Calculated properties

crystal, symmetry, case, functional, remark, result, measured
cubic YOH, F-43m, -, LDA, -, static permittivity 14.9, -
In2AlP2As, I-4m2, -1.6% biaxial strain in the (001) plane, LDA, -, "energy relative to the unstrained cell 3.895 meV/atom; mean in-plane stress, positive in tension -1.651 GPa", -
PtAg2In, I-4m2, -, r2SCAN, -, "resistivity times mean free path, ρλ (in the basal plane) 9.681 10⁻¹⁶ Ω m²; resistivity times mean free path, ρλ (along c) 8.276 10⁻¹⁶ Ω m²", -
BaMgOPo, P63mc, ε_biax = +3% in the (0001) plane, PET-MAD-S 1.6 (machine-learned potential), -, "energy relative to the unstrained cell 13.36 meV/atom; mean in-plane stress, positive in tension 2.444 GPa", -
In3Al2NSb4, Imm2, -, HSE06, doubtful: it includes the strain energy of another functional's geometry, energy of formation -0.19 eV per atom, -
ScSb3Se2Te4, R3m, -, r²SCAN+rVV10, -, lattice constant a 4.152 Å; lattice constant c 60.41 Å; density 5.957 g/cm³; mean distance to the nearest neighbour 2.932 Å, -
Al3NP2, P3m1, -, HSE06, -, volume 16.8 Å³ per atom, -
NiPtF6, R-3, -, HSE06, -, lattice constant a 5.054 Å; lattice constant c 13.62 Å; density 6.084 g/cm³; mean distance to the nearest neighbour 1.942 Å; shortest distance from Pt to its first shell of neighbours 1.933 Å; longest distance from Pt to its first shell of neighbours 1.933 Å, "a = 4.94, c = 13.69 Å (LiSbF6 type, powder), density = 6.35 g/cm³ (LiSbF6 type, powder)"
Al4N3Sb, Pm, -, LDA, -, volume 14.6 Å³ per atom, -
ZnAlSiN3, P21, -, PET-MAD-S 1.6 (machine-learned potential), -, energy of formation -1.22 eV per atom, -
Hf5ZrO6, P-6, +1.5% shear strain between [1-100] and [0001], HISS, doubtful, calculated band gap 0.30 eV, -
Cu2CdGeSe4, I-4, at the lattice parameters of Cu2ZnGeSe4, SevenNet-l3i5 (machine-learned potential), without LO-TO splitting, top optical phonon 252 cm⁻¹, "unstrained Cu2CdGeSe4 (Pmn21): highest zone-centre phonon = 277 cm⁻¹ (powder, 295 K, micro-Raman)"